Simulation summary

compound & space group & case & expt. & theory & remark & result \\
\hline
AlInAuAgS$_2$Se$_2$ & C2 & - & - & r2SCAN & - & m$_e$* 0.22 mₑ \\
MgInI2Cl & P4/mmm & - & - & TPSSh & - & theoretical bandgap 2.79 eV \\
IrCrTe & Cmcm & - & - & r²SCAN+D3(BJ) & without LO-TO splitting & highest Γ-point phonon frequency 350 1/cm \\
TiCs$_2$Se$_3$ & Cmcm & under biaxial strain of +2% in the (010) plane & - & PET-MAD-S 1.6 (machine-learned potential) & - & lowest zone-center optical phonon frequency (negative if imaginary) 33.09 1/cm \\
L12 MnNi3 & Pm-3m & +2% uniaxial strain along [110] & unstrained MnNi3 (Pm-3m): volume = 11.60 Å³/atom (diffraction) & r2SCAN & - & average volume per atom 11.3 Å3/atom \\
SnAl$_2$Se & I$\bar{4}$2d & (110) in-plane biaxial strain of +3%, no out-of-plane cell relaxation & - & PBEsol & - & energy relative to the unstrained structure 17.01 meV atom⁻¹; mean biaxial stress (tension positive) 3.189 GPa \\
TaTiW8 & P-1 & - & - & r2SCAN & - & average bond length from Ta to its 8 closest atoms 2.758 angstrom \\
TiSeTe & P$\bar{3}$m1 & in the HfSeTe lattice & - & r²SCAN+D3(BJ) & doubtful & DOS within ~0.2 eV of E$_F$ 0.450 states/eV per atom \\
CdZn5S4Se2 & P3m1 & at 0.5 GPa & - & HSE06 & - & theoretical bandgap 2.53 eV \\
Sc2AsO2 & I4/mmm & - & - & HSE06 & - & theoretical bandgap 0.00 eV \\
SnPbLa$_2$O$_6$ & R$\bar{3}$ & - & - & BLYP & - & average volume per atom 17.6 Å3/atom \\
lithium stannate & Cmmm & uniaxial [100] strain of -1.2% & - & HSE06 & - & theoretical bandgap 4.18 eV \\
MnAu2 & Immm & - & - & TPSS & doubtful: it includes the strain energy of another functional's geometry & formation energy -0.13 eV per atom \\
Li$_3$PTe$_4$ & P$\bar{4}$3m & - & - & PBEsol & - & lowest zone-center optical phonon frequency (negative if imaginary) 31.98 1/cm; signed birefringence (n$_ε$ − n$_ω$) 0.000 \\
InVPF$_6$ & P3 & - & - & HSE06 & - & magnetic moment 0.33 μ_B/atom \\
AlGaNi & F$\bar{4}$3m & - & - & HSE06 & - & elastic modulus C$_{44}$ 49.86 GPa; Poisson's ratio (Voigt–Reuss–Hill average) 0.323; polycrystalline longitudinal sound velocity 5.657 km/s; shear sound speed (polycrystalline) 2.894 km/s; Debye temperature derived from elastic moduli 392.3 K \\
Mg2PtAg & P4/mmm & - & - & r2SCAN & - & average volume per atom 16.5 Å3/atom \\
YRh3Sn2 & P6mm & - & - & PET-OMat-S (machine-learned potential) & - & bulk modulus K 121 GPa \\
GaCdAsSe & R3m & - & - & PBEsol & - & average volume per atom 25.2 Å3/atom \\
Pb4SSe3 & R3m & - & - & PBEsol & doubtful & ε$_∞$ (isotropic average) 7.972; long-wavelength index of refraction (isotropic average) 2.824 \\
NaAgLiSb & P63mc & +1% biaxial strain in the (0001) plane & - & r2SCAN & - & lattice parameter along the a axis 4.856 angstrom; c-axis lattice parameter 8.768 angstrom; density ρ 4.815 g/cm³; mean NN distance 2.876 angstrom; shortest center-to-vertex distance in the Na coordination polyhedron 2.899 angstrom; maximum distance from Na to its first-shell neighbors 3.710 angstrom \\
CuBOSe & Cc & at 3 GPa & - & r2SCAN & - & ε(0) 15.4 \\
Mg3BiI3 & Pm & - & - & HSE06 & - & average volume per atom 41.3 Å3/atom \\
Pt2GeO6 & C2/m & - & - & rVV10 & - & maximum zone-centre vibrational frequency of the computational cell 580.9 1/cm \\